Calculated properties

Crystal; Symmetry; Case; Method; Remark; Result; lab value
Chevrel-phase LiMo6Se8; -; -3% isotropic strain within the (0001) plane; PBEsol; -; ε_zz (z normal to the (0001) plane) 2.334 %; -
Ti2ZnSn; Pmmm, no. 47; 6 GPa; PBEsol; -; "longest Ti–neighbour distance in the first coordination sphere 2.962 Å; ΔV/V -4.497 %"; -
CeAlGe; I4_1md, no. 109; uniaxial [100] strain of -3%; PBEsol; -; magnetic moment per atom 0.29 Bohr magnetons per atom; unstrained CeAlGe (I41md): saturation moment per atom = 0.4 μB (in a saturating field, along c, 1.8 K, vibrating-sample magnetometry at 140 kOe)
NiZn2O3; Cm, no. 8; -; PBEsol; not the ground state; magnetic moment per atom 0.00 Bohr magnetons per atom; -
HfSnO4; Cmmm, no. 65; uniaxial [010] strain of +1%; PBEsol; -; "direction-averaged hole mass m_h (harmonic mean) 1.683 m_0; strain energy 1.409 meV atom⁻¹; uniaxial stress σ (positive in tension) 3.975 GPa"; -
SrAl4; I4/mmm, no. 139; uniaxial [001] strain of -3%; PBE; -; frequency of the lowest Γ-point optical mode (negative values denote imaginary frequencies) 36.25 1/cm; -
SiCO4; Cmmm, no. 65; -; rev-vdW-DF2; -; volume 7.6 A^3/atom; -
TmCd; Pm-3m, no. 221; lattice fixed to that of TmZn; RPBE; -; "mean carrier speed at the Fermi energy 0.907 10⁵ m/s; spin polarization ratio near the Fermi energy -86.87 %; maximum spin magnetic moment on a single atom 1.390 μ_B"; -